{"formula": "Cs2HfO3", "sg": "Cmce", "xc": "LDA", "remark": "doubtful: it includes the strain energy of another functional's geometry", "energy relative to the P21/c structure [meV/atom]": -25.84}
{"formula": "FeRhCo2", "sg": "P4/mmm", "xc": "r2SCAN", "density [g/cm³]": 9.428, "mean distance to the nearest neighbour [Å]": 2.568, "lattice constant a [Å]": 3.632, "lattice constant c [Å]": 3.693, "mean distance from the Co site to its 12 nearest neighbours [Å]": 2.583}
{"formula": "W3GaC2", "sg": "P63/mmc", "xc": "LDA", "density of states within about 0.4 eV of the Fermi level [states/eV per atom]": 0.588}
{"formula": "AlB3P4", "sg": "R3m", "xc": "PET-OMat-S (machine-learned potential)", "energy of formation [eV per atom]": -0.28}
{"formula": "magnesium antimonate", "sg": "P-31m", "xc": "RPA@r²SCAN", "energy of formation [eV per atom]": -1.91, "observed": "MgSb2O6 (bystromite (tetragonal), P42/mnm): formation enthalpy -1743 kJ/mol (powder, 298.15 K, high-temperature oxide melt solution calorimetry)"}
{"formula": "MoCo5PtAl", "sg": "Amm2", "xc": "EAM (force field)", "volume [Å³ per atom]": 12.5}
{"formula": "MgPd2Ga", "sg": "Fm-3m", "xc": "PBEsol", "energy of formation [eV per atom]": -0.71}
{"formula": "PbTiAs2O8", "sg": "C2/m", "case": "+4.5% biaxial strain in the (010) plane", "xc": "HSE06", "longest distance from O to its first shell of neighbours [Å]": 1.886, "strain normal to the (010) plane [%]": -2.133}